Calculated properties

Q: What does B3LYP give for AgGaO2 (silver gallium oxide) (space group P3m1)?
A: The calculated band gap is 2.4 eV.
Experimentally, AgGaO2 (α, R-3m) has a band gap of 2.4 eV.

Task: estimate the HSE06 hybrid DFT result for CrTaF6 (space group P4/mmm) (P4/mmm configuration, 67% heteroatomic pairs).
Answer: calculated band gap 0.0 eV

Task: estimate the HSE06+D3 result for C6H5NO3 (space group P2_1/m) (pressurized to 4 GPa).
Answer: calculated band gap 3.5 eV

Task: estimate the TM result for CrAu5 (space group Cmmm) (uniaxially strained by -3.6% along [010]).
Answer: calculated band gap 0.0 eV

Q: What does ωB97X give for C10H7As3 (space group P-1)?
A: The calculated band gap is 6.6 eV.

Q: What does HSE06+D3(BJ) give for HfTiVTe6 (space group P3m1) (-0.8% biaxial strain in the (0001) plane)?
A: The calculated band gap is 0.0 eV.

Task: estimate the HSE06 hybrid DFT result for Cd3CaO4 (space group Cmmm) (+1% biaxial strain in the (001) plane, other dimensions held).
Answer: calculated band gap 1.5 eV

Task: estimate the HSE06 hybrid DFT result for W2Ru5Ni (space group Amm2) (biaxial ε∥ = +2%, (001) plane).
Answer: calculated band gap 0.0 eV

Q: What does HSE06 hybrid DFT give for Li3NbO8 (space group I-42m)?
A: The calculated band gap is 4.6 eV.

Q: What does GW (G0W0 from r²SCAN) give for C15H10O2 (space group P-1) (at 0.5 GPa)?
A: The calculated band gap is 3.5 eV.

Task: estimate the SCAN+rVV10 result for SrMgYTaO6 (space group F-43m).
Answer: calculated band gap 3.7 eV

Task: estimate the HSE06 hybrid DFT result for BaLa2Nb2O9 (space group I4/mmm).
Answer: calculated band gap 2.9 eV

Q: What does mBEEF give for Mn4VPtC2 (space group Immm)?
A: The calculated band gap is 0.0 eV.

Task: estimate the r2SCAN meta-GGA result for Pb6S5 (space group C2/m).
Answer: calculated band gap 0.0 eV

Task: estimate the B3PW91 result for In2Al4As5Sb (space group P3m1) (pressurized to 2 GPa).
Answer: calculated band gap 1.6 eV

Task: estimate the HSE12s result for InGaS3 (space group P6_1) (uniaxially strained by -3% along [0001]).
Answer: calculated band gap 3.3 eV
Experiment gives unstrained InGaS3 (P61) a band gap of 2.73 eV (imaging spectroscopic ellipsometry).